formula  symmetry  system  functional  remark  result  experimental value
ordered Ge0.5Si0.5O2  C2  biaxially strained by +0.8% in the (001) plane  PBE  -  E(ε) − E(0) 0.457 meV/atom; average in-plane stress (tensile positive) 0.566 GPa  -
CoAg2Al  P3m1  FM  PBE  -  magnetic moment 0.29 Bohr magnetons per atom  -
HfRuPdSi2  I-4m2  -  PBEsol  -  D(E) averaged from about 0.2 eV below to about 0.2 eV above EF 0.395 states/eV per atom; direction-averaged Drude plasma frequency 4.923 eV; ħω_p,ab 4.219 eV; c-axis unscreened plasma energy 6.091 eV; ⟨ρλ⟩ (orientational average) 12.68 10⁻¹⁶ Ω m²; basal-plane ρλ 16.22 10⁻¹⁶ Ω m²  -
Nb5Al2C3  R-3m  -  SevenNet-l3i5 (machine-learned potential)  -  elastic stiffness coefficient c44 80.88 GPa; ν (Hill average) 0.313; polycrystalline longitudinal sound velocity 6.667 km/s; transverse wave speed cT in a polycrystalline solid 3.481 km/s; Debye characteristic temperature from elastic data 479.5 K  -
CoZnO2  P1  on the lattice of MnZnO2  HSE06  -  largest local spin magnetic moment μ_spin 2.519 μB  -
Nb2S5  I4/mmm  pressure: 4 GPa  PET-OMAD-S (machine-learned potential)  -  cell volume per atom 30.5 Å³ per atom  -
ordered Ge1.5Si1.5N4  R3  -3.6% uniaxial strain parallel to [0001]  PBEsol  -  mean transverse normal strain 0.742 %  -
ordered HgSe0.5Te0.5  P3m1  -  Stillinger-Weber (force field)  -  GH 16.06 GPa; VRH Young's modulus 43.20 GPa; elastic stiffness coefficient c11 68.76 GPa; elastic stiffness coefficient c12 36.79 GPa; elastic stiffness coefficient c13 33.31 GPa; elastic stiffness coefficient c33 72.69 GPa  -
BaCaSn2O6  P4/mmm  -  PBE  doubtful  hole eff. mass (directional harmonic avg.) 1.107 m0  -
akimotoite (MgSiO3)  -  -  rigid-ion Morse (force field)  -  GH 76.77 GPa; VRH Young's modulus 202.9 GPa; elastic stiffness coefficient c11 361.7 GPa; elastic stiffness coefficient c12 154.0 GPa; elastic stiffness coefficient c13 81.90 GPa; elastic stiffness coefficient c33 353.9 GPa  shear modulus 132 GPa (single crystal, Brillouin spectroscopy at room conditions), C11 472 GPa (ilmenite, single crystal), C12 168 GPa (ilmenite structure, 298 K), C13 70 GPa (ilmenite, single crystal), C33 368 GPa (single crystal, Brillouin spectroscopy at room conditions); MgSiO3 (phase not stated): Young's modulus 90 GPa (ceramic)
LiBaAs  P-6m2  under biaxial strain of +2.4% in the (0001) plane, other dimensions fixed  PBE  without LO-TO splitting  highest Γ-point phonon frequency 307 cm-1  -
GaAl3O6  R-3  -  LDA  -  cell volume per atom 9.1 Å³ per atom  -
InGa2Al3As6  Cm  -  PBE0@PBE  -  calculated electronic band gap 2.32 eV  -
Ti4CdAlC2  P-6m2  -  AM05  -  calculated electronic band gap 0.00 eV  -
calcite-type ZnCO3  -  -  PBE  without LO-TO splitting  highest Γ-point phonon frequency 1370 cm-1  highest zone-centre phonon 1408 cm⁻¹ (powder, Raman)
W4SSe6Te  Cm  -0.75% biaxial strain in the (100) plane  r²SCAN+D3(BJ)  -  cell volume per atom 20.6 Å³ per atom  -
MnZrO3  R3c  -  MACE-MPA-0 (machine-learned potential)  -  bulk modulus K 162 GPa  -
MoIr  P-6m2  -  LDA  -  lattice parameter a 2.744 angstrom; c-axis lattice parameter 4.419 angstrom; ρ 16.60 g/cm3; mean nearest-neighbor separation 2.719 angstrom  -
Cu3Sb2  Pn-3m  -  PBE  -  cell volume per atom 22.1 Å³ per atom  -
MoRu  P-6m2  +1.6% biaxial strain in the (0001) plane, other dimensions held  LDA  -  min. optical phonon freq. at Γ (imag. as negative) 136.9 cm-1  -
Ga2AlAs3  Cc  -  PBEsol  doubtful: it includes the strain energy of another functional's geometry  ΔEf -0.34 eV per atom  -
Mg4Ir10CoNiB4  P4/m  biaxially strained by -2.4% in the (001) plane  PBEsol  -  D(E) averaged from about 0.4 eV below to about 0.4 eV above EF 0.598 states/eV per atom; spin polarization around the Fermi energy -10.04 %; largest local spin magnetic moment μ_spin 1.654 μB; E(ε) − E(0) 21.55 meV/atom; average in-plane stress (tensile positive) -11.76 GPa  -
Ag2InN2I  I-4m2  biaxially strained by +1% in the (001) plane  vdW-DF-C09  -  calculated electronic band gap 0.00 eV  -
CaCo3Ir4O12  Im-3  -  r2SCAN  -  largest local spin magnetic moment μ_spin 2.270 μB  -